Sr2HgAsSb in Cmc21, (100) surface, 6.9 Å film | sX-LDA | theoretical lowest direct band-gap energy E_dir 1.091 eV
chalcopyrite silver aluminium sulfide, Sc_Ag defect, on 1 of 8 sublattice sites | mBEEF (remark: doubtful: it includes the strain energy of another functional's geometry) | substitution energy 0.05 eV
tetragonal W8Cr in No. 139 | r2SCAN+rVV10 | volume 15.4 Å³/atom
CaAuAl in P4/nmm, (100) surface, 10.7 Å film | DFT-PBEsol | γ_surf 1.03 J/m²
tetragonal ordered Ge0.5Si0.5O2 in No. 113, V_Si^0 defect, 24-atom supercell, referenced to the pure elements | DFT-PBEsol | E_f 14.42 eV
rhombohedral Ti6Co7 in No. 166 | MEAM (force field) (remark: without LO-TO splitting) | top zone-centre optical mode 385 cm⁻¹
monoclinic Sr2NbN3 in No. 15 | DFT-HSE06 | a 6.018 Å | cell parameter along the b axis 11.22 Å | unit-cell edge length c 12.55 Å | calculated density 4.868 g cm⁻³ | average nearest-neighbor distance 2.139 Å | lattice angle β of the conventional cell 92.42 °; vs expt.: a = 5.986, b = 11.227, c = 12.546 Å (cell quoted from ICSD 51028, on the paper's own axes)
cubic TiNbVIr in No. 216 | DFT-PBEsol | theoretical VBM–CBM gap 0.00 eV
orthorhombic Ta6Cr5Mn in No. 71 | SevenNet-0 (machine-learned potential) (remark: without LO-TO splitting) | top zone-centre optical mode 208 cm⁻¹
cubic Ni3AgAl4 in No. 229 | PET-OMat-S (machine-learned potential) | E_mix (ref. NiAl and AgAl, both Pm-3m) 51.55 meV atom⁻¹
TiAgCu4 in F-43m, neutral Ag-on-Cu antisite, 24-atom cell | DFT (LDA) | DOS within ~0.4 eV of EF 0.607 states/eV per atom
SrNi4Sn2 in I4/mcm, (101) surface, 8.2 Å film | DFT-PBEsol | E_vac − EF 3.77 eV
monoclinic Pd3Au2AgSn6 in No. 12, (100) surface plane, 13.2-Å-thick slab | DFT-PBEsol | E_vac − EF 4.40 eV
monoclinic AgPb2ClBr4 in No. 12, (100) surface plane, 11.9-Å-thick slab | HSE12 | electron affinity χ 3.98 eV
orthorhombic CsGaH4 in No. 62, Sn_Ga defect, 12.5% Sn-doped | PBEsol+D3(BJ) | total spin magnetic moment of the cell 1 μB | maximum site-projected spin moment 0.134 μB
monoclinic ordered Sn0.1Ge0.3Si0.6 in No. 8, V_Si^0 defect (site 6 of 6), 30-atom supercell, referenced to the pure elements | PET-OMat-S (machine-learned potential) | E_f 2.81 eV